Within PBE+D3(BJ), an isolated sheet of Ga2TeSe (#160) (number of layers: 3) is found to have a computed smallest direct gap of 0.666 eV. As measured, GaTe0.5Se0.5 (alloy, monoclinic, C2/m) has a band gap of 1.8 eV (nanostructure, photoluminescence). The (110) surface of ZnTe (F-43m) (4.3 Å film) was studied in PBEsol, where its computed smallest direct gap equals 2.362 eV. In the lab, bulk ZnTe (cubic, F-43m) shows a band gap of 2.26 eV (300 K). An isolated sheet of WS2 (#194) (number of layers: 3) was studied in LDA (VWN), where its computed smallest direct gap equals 1.843 eV. Experimentally, bulk WS2 (P63/mmc) has a smallest direct gap of 1.98 eV (300 K, A exciton transition energy, exciton binding not added). Within PBEsol, Cd3SSe2 (Imm2) is found to have a computed smallest direct gap of 0.601 eV. Within HSE06@PBE, an isolated sheet of MoSSe (#62) (number of layers: 4) is found to have a computed smallest direct gap of 1.855 eV. Within HSE06@PBE, the (100) surface of GeSi4 (C2/m) (11.3 Å film, hydrogen-capped) is found to have a computed smallest direct gap of 1.811 eV. The (010) surface of SnSiO4 (Cmmm) (13.0 Å film) was studied in PBE+D3(BJ), where its computed smallest direct gap equals 1.335 eV. A (100)-oriented surface of MgCdHg3S5 (#44) (slab thickness = 8.3 Å) was studied in PBE0, where its computed smallest direct gap equals 2.700 eV. A (0001)-oriented surface of corundum-type In2O3 (slab thickness = 7.3 Å) was studied in LDA, where its computed smallest direct gap equals 1.761 eV. In experiments on bulk In2O3 (bixbyite, Ia-3), the band gap is 2.9 eV. A (010)-oriented surface of Mg2CdHg2S2Te3 (#8) (slab thickness = 6.5 Å) was studied in PBE, where its computed smallest direct gap equals 1.759 eV. Within PBEsol, the (11-20) surface of wurtzite GaP (P63mc) (7.7 Å film) is found to have a computed smallest direct gap of 1.818 eV. In experiments on GaP (P63mc), the band gap is 2.19 eV (nanostructure, film, 10 K, photoluminescence excitation). Within HSE06@PBE, the (100) surface of CsLiBr2 (P4/nmm) (15.7 Å film) is found to have a computed smallest direct gap of 5.374 eV. Within HSE06@PBE, a sheet of β-GaSe (P63/mmc) (3 layers) is found to have a computed smallest direct gap of 1.997 eV. Experiment gives bulk GaSe (P63/mmc) a smallest direct gap of 1.97 eV (powder, diffuse reflectance). An isolated sheet of Hf3ZrS5Se3 (#6) (thickness 1 layer) was studied in HSE06@PBE, where its computed smallest direct gap equals 1.738 eV. A (010)-oriented surface of In2Hf2O7 (#12) (slab thickness = 9.0 Å) was studied in HSE06@PBE, where its computed smallest direct gap equals 4.519 eV. Within AM05, a (11-20)-oriented surface of MgCdSe2 (#156) (slab thickness = 6.5 Å) is found to have a computed smallest direct gap of 2.374 eV.